| crystal | space group | system | measured | method | remark | result |
|---|---|---|---|---|---|---|
| zinc-blende ZnS | F-43m | (1 1 0) surface plane, film 11.4 angstroms in thickness | ionisation energy = 7.5 eV ((110) face, photoemission) | PBE0@PBE | - | ionization potential 7.3 eV |
| MoSSe | Cm | 2D sheet, layer count 2 | - | PBE+D3(BJ) | doubtful | ionization potential 5.2 eV |
| Li4Al3GaO8 | P1 | - | - | SevenNet-l3i5 (machine-learned potential) | - | transverse speed of sound in a polycrystal 4.194 km/s; elastic Debye temperature 630.5 K |
| rock-salt MnO | - | (0 0 1) surface plane, film 8.7 angstroms in thickness | - | SevenNet-0 (machine-learned potential) | not the ground state | surface energy 0.5 J/m² |
| InGaScAlO6 | Cm | - | - | MACE-MPA-0 (machine-learned potential) | - | volume 12 Å³ per atom |
| ZrTiO4 | I-4m2 | (100) surface, 3.9 Å film | - | rigid-ion Morse (force field) | - | surface energy 1.7 J/m² |
| δ-TiN | - | - | formation enthalpy = -80.5 kcal/mol (face-centred cubic) | vdW-DF | doubtful: it includes the strain energy of another functional's geometry | formation energy -1.9 eV per atom |
| Sr2ZrTiO6 | P4/mmm | - | - | SevenNet-0 (machine-learned potential) | - | volume 14 Å³ per atom |
| PdNiGeSi | Pmm2 | - | - | DFT (PBEsol) | without LO-TO splitting | highest zone-center phonon frequency 294 cm⁻¹ |
| MnS | R-3m | - | MnS (α, Fm-3m): ordered moment = 5 μB (for Mn, low temperature, neutron diffraction) | TPSS | - | largest spin moment on one atom 4.154 μB |
| TiMoSe2Te2 | P-6m2 | under -0.8% of biaxial strain in the (0001) plane (on the ordered crystal's own axes) | - | PBE+D3(BJ) | - | density of states within about 0.4 eV of the Fermi level 0.529 states/eV per atom |
| Li2RhGa | I-4m2 | neutral point defect Rh_{Ga}, referenced to the elemental phases, 32 atoms per supercell, biaxial ε_∥ = -3% in (001) | - | DFT (PBEsol) | doubtful | formation energy 1.8 eV |
| Mn3Sn | P63/mmc | point defect Ga_{Sn}, 1 of 6 replaced | - | DFT (PBEsol) | - | net spin moment of the cell 28.98 μB; largest spin moment on one atom 1.649 μB |
| Ca2F3Cl | R3m | - | - | HSE06@PBE | - | theoretical smallest direct gap 7.300 eV |
| Hf3Si3N8 | Imm2 | - | - | PET-MAD-S 1.6 (machine-learned potential) | - | highest zone-centre vibration of the computed cell 998.9 cm⁻¹ |
| IrCoCu2Al4 | Cmm2 | point defect Fe_{Co}, 1 of 4 replaced | - | RPBE | - | density of states within about 0.4 eV of the Fermi level 0.134 states/eV per atom |